| compound | symmetry | system | functional | remark | bulk modulus B0 [GPa] | lab value |
|---|---|---|---|---|---|---|
| hexagonal diamond Si | - | - | DFT (PBE) | - | 88 | Si (cubic diamond, Fd-3m): bulk modulus 98 GPa (298 K) |
| Cu | Fm-3m | - | PET-OMat-S (machine-learned potential) | - | 145 | bulk modulus 135.3 GPa (single crystal, from literature single-crystal elastic constants) |
| rhombohedral Zn3InScO6 | R3m, No. 160 | - | MACE-MPA-0 (machine-learned potential) | - | 129 | - |
| PbCl2-type BaCl2 | - | - | PBE+D3(BJ) | - | 33 | bulk modulus 47.2 GPa |
| HfZrSi2O8 | I-4m2 | - | DFT (PBE) | - | 209 | - |
| InGaAs2 | P3m1 | - | DFT (PBE) | - | 50 | - |
| NaAsSSe | R3m | - | PET-OMAD-S+D3(BJ) (machine-learned potential) | - | 51 | - |
| trigonal ScLuO3 | P3m1, No. 156 | - | DFT (PBEsol) | - | 171 | - |
| B2 CoAl | Pm-3m, No. 221 | using the CoFe cell parameters | DFT (PBEsol) | - | 218 | unstrained CoAl (CsCl type, Pm-3m): bulk modulus 162 GPa |
| HgZn4S5 | I-4m2 | - | Stillinger-Weber (force field) | - | 75 | - |
| rhombohedral ordered Sc0.8Al0.2N | R-3m, No. 166 | - | PET-OMAD-S (machine-learned potential) | - | 209 | - |
| rhombohedral Co3SeSi2S | R3m, No. 160 | - | PET-OMat-S (machine-learned potential) | - | 137 | - |
| wurtzite AlSb | - | - | SevenNet-0 (machine-learned potential) | - | 50 | AlSb (sphalerite, F-43m): bulk modulus 59.3 GPa (300 K, from elastic constants, ultrasonic wave propagation) |
| trigonal HfMoCN | P3m1, No. 156 | - | PET-OMAD-S (machine-learned potential) | - | 276 | - |
| orthorhombic MgInGaO4 | Imma, No. 74 | - | DFT (PBEsol) | - | 155 | - |
| B1 InP | - | - | DFT (PBEsol) | - | 85 | bulk modulus 130 GPa (6-coordinate, high-pressure phase) |
| SnSb2O6 | R3 | - | PBE+D3(BJ) | - | 47 | - |
| cubic BaSe | Fm-3m, No. 225 | using the BaTe cell parameters | DFT (PBEsol) | - | 17 | unstrained BaSe (NaCl type, Fm-3m): bulk modulus 36 GPa (mean cation polyhedral modulus, equals crystal's by symmetry) |
| Nb | Im-3m | - | DFT (PBE) | - | 170 | bulk modulus 170.3 GPa (bcc, polycrystal, 298 K) |
| monoclinic ordered Mg0.8Zn0.2O | C2/m, No. 12 | - | DFT (PBE) | - | 154 | - |
| orthorhombic TiTa2WAl8 | Imm2, No. 44 | - | PET-OMAD-S (machine-learned potential) | - | 131 | - |
| Zr2Nb2WC5 | R-3m | - | PET-OMat-S (machine-learned potential) | - | 263 | - |
| ZrTiCo2As2 | P-4m2 | - | DFT (PBEsol) | - | 173 | - |
| trigonal VSe2 | P-3m1, No. 164 | - | PBE+D3(BJ) | not the ground state | 41 | bulk modulus 46.5 GPa (1T trigonal, 300 K, high-pressure powder x-ray diffraction) |
| rhombohedral CaZnO2 | R3m, No. 160 | - | MACE-MPA-0 (machine-learned potential) | - | 88 | - |
| Ni | Fm-3m | - | revTPSS | - | 243 | bulk modulus 188 GPa (fcc, 0 K) |
| Fe7Co | C2/m | - | EAM (force field) | - | 175 | - |
| trigonal Ni5Te8 | P-3m1, No. 164 | - | PET-OMat-S (machine-learned potential) | - | 60 | - |
| hexagonal RbAu4Ga6 | P-6m2, No. 187 | - | PET-OMat-S (machine-learned potential) | - | 61 | - |
| orthorhombic BaPbSn2O6 | Pmm2, No. 25 | - | MACE-MPA-0 (machine-learned potential) | - | 119 | - |
| Pt4GeSi3 | Pmc21 | - | PET-OMAD-S (machine-learned potential) | - | 180 | - |
| monoclinic CoPt2NiSi4 | Pm, No. 6 | - | MACE-MPA-0 (machine-learned potential) | - | 184 | - |